Computed values

Formula, Space group, Method, Result, experiment
epsilon-SnCu3, Pmmn, r2SCAN, bulk modulus B0 124 GPa, bulk modulus 113.8 GPa (ultrasonic pulse-echo)
NaCsGe2Cl6, Fm-3m, HSE06, calculated E_gap 1.14 eV, -